Simulation summary

At the SCAN level, Hf$_2$ZnAl$_3$ (R$\bar{3}$m) (remark: doubtful: it includes the strain energy of another functional's geometry) shows a formation energy per atom of -0.50 eV/atom. According to r2SCAN+D3(BJ), molybdenum trisulphide (P4/ncc) has a formation energy per atom of -0.54 eV/atom. Experiment gives MoS3 (phase not stated) a formation enthalpy of -61.2 kcal/mol (298 K). According to PBEsol, Zr2CO (P4/mmm) has a formation energy per atom of -1.82 eV/atom. According to TPSS, Cr3Si-type Nb$_3$Si (+1% uniaxial strain parallel to [110]) has a mean atomic volume of 16.8 Å³ per atom. In experiments on unstrained Nb3Si (Pm-3m), the volume is 18.79 Å³/atom (diffraction). At the PET-MAD-S 1.6 (machine-learned potential) level, SrCaNI (R3m) (remark: without LO-TO splitting) shows a top zone-centre optical mode of 371 cm^-1. According to r²SCAN, Y$_2$PdSn (Amm2) has a mean atomic volume of 25.2 Å³ per atom. At the HSE06 level, Hf$_3$Ni$_2$IrCu$_3$Al$_3$ (Imm2) shows a mean atomic volume of 14.7 Å³ per atom. At the HSE06 level, PbGe12Si3 (P3m1) shows a mean atomic volume of 23.3 Å³ per atom. At the PBEsol level, TiMo$_7$ (P4/mmm) (-2% (001) biaxial strain) shows a density of electronic states g(E) within roughly 0.2 eV on either side of the Fermi level of 0.493 states/eV per atom, an energy relative to the unstrained structure of 20.40 meV atom⁻¹ and an avg. in-plane stress (+ = tension) of -11.09 GPa. According to r2SCAN+rVV10, CsAuS (Cmcm) has a formation energy per atom of -0.93 eV/atom. At the PET-OMat-S (machine-learned potential) level, KGeP (R3m) shows a mean atomic volume of 26.0 Å³ per atom. According to HSE06, ordered CdGe$_{0.5}$Si$_{0.5}$P$_2$ (I$\bar{4}$) (at the lattice parameters of Cd$_2$GeSiAs$_4$) has a calculated direct gap E$_g$,dir of 1.351 eV. According to OFR2, Ti$_6$BSb$_2$ (P$\bar{6}$2m) has a formation energy per atom of -0.58 eV/atom. At the HSE06 level, CoAlGe (P4/nmm) (+2% (110) biaxial strain) shows a density of electronic states g(E) within roughly 0.2 eV on either side of the Fermi level of 0.258 states/eV per atom, a spin polarization P close to the Fermi level of -0.73 %, a largest atomic spin magnetic moment of 0.981 μ_B, an energy relative to the unstrained structure of 9.138 meV atom⁻¹ and an avg. in-plane stress (+ = tension) of 5.154 GPa. At the PBEsol level, ScPt2Zn (P4/mmm) (remark: without LO-TO splitting) shows a top zone-centre optical mode of 296 cm^-1. At the r²SCAN level, HfRuVN$_3$ (Imm2) (remark: doubtful: a missing or small moment may come from starting with too little spin, or none) shows a density of electronic states g(E) within roughly 0.2 eV on either side of the Fermi level of 0.429 states/eV per atom.